Computed values

compound, symmetry, system, lab value, method, remark, result
Mg6SO3Se2, P1, +3% biaxial strain in the (100) plane, -, DD-RSH-CAM, -, theoretical bandgap 3.34 eV
Zn2Sn2Bi3As, C2, -, -, PBEsol, -, "near-Fermi-level density of states (DOS, window half-width ≈ 0.4 eV) 0.124 states/eV per atom; ω_max(Γ) of the simulation cell 228.8 cm-1"
tetragonal Mg1 Te1, No. 136, at p = 4 GPa, Mg1 Te1 (F-43m) at ambient pressure: band gap 3.5 eV (quoted in the Experimental column of Table 1), HSE06, -, theoretical bandgap 1.09 eV
monoclinic As2 Ga1 In3 P1 Sb1, No. 8, -, -, HSE06, -, electron effective mass m* 0.03 m₀
BiSbSTeSe, Cm, +1% biaxial strain in the (100) plane, -, vdW-DF, -, volume per atom 33.6 Å3/atom
triclinic As4 Ba4 Hg1 Zn3, No. 1, -, -, MACE-MPA-0 (machine-learned potential), without LO-TO splitting, highest-frequency Γ mode without LO–TO splitting 160 cm-1
Au2GeSiS4, Fmm2, on the lattice of Ag2GeSiS4, -, HSE06, -, theoretical bandgap 1.87 eV
Ti3TaNb2Mn3Ru3, Cmm2, -, -, r²SCAN, -, mean nearest-neighbour (NN) distance of tantalum for a coordination number of 14 2.832 Å
tetragonal Cd2 Ge1 P4 Sn1, No. 82, "biaxial ε_∥ = +1.2%, (100) plane", -, DD-RSH-CAM+SOC, -, theoretical direct band gap 1.278 eV
rhombohedral As2 Au1 K5, No. 166, -, -, HSE06, -, formation energy from the elements -0.48 eV per atom
trigonal Al2 Ge1 O6 Zr1, No. 164, -, -, MACE-MPA-0 (machine-learned potential), doubtful: it relaxed to a cell whose proportions differ from the given one's by over 8%, stiffness matrix element C44 90.91 GPa; Voigt-Reuss-Hill Poisson ratio ν_VRH 0.327; polycrystalline longitudinal elastic wave velocity v_l 7.158 km s⁻¹; polycrystalline transverse sound velocity 3.630 km s⁻¹; θ_D from elastic constants 543.8 K
tetragonal BaO₂, No. 139, "+1.5% strain along [001], no Poisson relaxation", "unstrained BaO2 (I4/mmm): highest zone-centre phonon 843 cm⁻¹ (powder, Raman)", r²SCAN, without LO-TO splitting, highest-frequency Γ mode without LO–TO splitting 898 cm-1